Calculated properties

According to DFT (PBEsol), Sb2AsTe in No. 12 (ordered, space group P2/m, 50% unlike pairs) has a V/N of 27.0 Å³/atom.

At the r2SCAN+D3(BJ)-ATM level, HfTi3O8 in No. 71 (remark: doubtful) shows an effective mass of electrons of 1.09 m_0.

According to DFT (PBEsol), Ru6Al5Pb in No. 65 has a density of states within about 0.4 eV of the Fermi energy of 0.737 states/eV per atom.

According to r2SCAN+rVV10, a sheet of InC12 (remark: doubtful: it includes the strain energy of another functional's geometry) has an E_f of 0.07 eV atom⁻¹.

At the HSE06+D3(BJ) level, C8H12O4 in P-1 (at 4 GPa) shows a V/N of 6.9 Å³/atom. Experiment gives C8H12O4 (P-1) at ambient pressure a volume of 8.54 Å³/atom (298 K, diffraction).

According to MACE-MPA-0 (machine-learned potential), Ba2PdF6 in No. 139 (remark: doubtful: it relaxed to a cell whose proportions differ from the given one's by over 8%) has a bulk elastic modulus of 48 GPa.

At the WC level, VCuAl in No. 129 (-0.5% biaxial strain parallel to (100)) shows a density of states within about 0.2 eV of the Fermi energy of 0.556 states/eV per atom.

According to BLYP, CaCu6Ga2 in No. 123 has a density of states within about 0.2 eV of the Fermi energy of 0.356 states/eV per atom.

According to PET-OMat-S+D3(BJ) (machine-learned potential), CdGa2GeAs4 in No. 121 has a V/N of 24.1 Å³/atom.

At the DFT (r2SCAN) level, TaAu2 in Immm shows a volumetric mass density of 18.53 g cm⁻³, a mean NN distance of 2.807 angstrom, an a-axis lattice constant of 2.936 angstrom, a unit-cell parameter b of 4.152 angstrom, a c-axis length of 8.451 angstrom and an average distance from the Au site to its 12 nearest neighbors of 2.898 angstrom.

According to MGGAC, TaZrAl4 in No. 216 (same cell size and shape as HfZrAl4) has a density of states within about 0.2 eV of the Fermi energy of 0.441 states/eV per atom.

At the r2SCAN+D3(BJ) level, CuO2F in No. 20 (-3% biaxial strain parallel to (001)) shows a V/N of 9.9 Å³/atom.

According to PET-OMat-S (machine-learned potential), NaLi2AcP2 in P-3m1 has an E_f of -0.91 eV atom⁻¹.

At the SevenNet-l3i5 (machine-learned potential) level, Au7Ag2 in No. 162 shows an E_f of -0.03 eV atom⁻¹.

According to r2SCAN+D3(BJ), CuNCO in P21/m (+1.5% biaxial strain in the (001) plane) (remark: doubtful) has a hole conductivity effective mass (directional harmonic mean) of 1.622 m_0.

According to SevenNet-0 (machine-learned potential), RbTl3I4 in Cmmm has a G_VRH of 2.72 GPa, a VRH-averaged elastic modulus E of 7.60 GPa, a Poisson's ratio (Voigt–Reuss–Hill average) of 0.396, a speed of sound (longitudinal, polycrystalline) of 1.722 km/s, a transverse elastic wave velocity in the polycrystal of 0.714 km/s and an elastic-constant Debye temperature T_D of 66.67 K.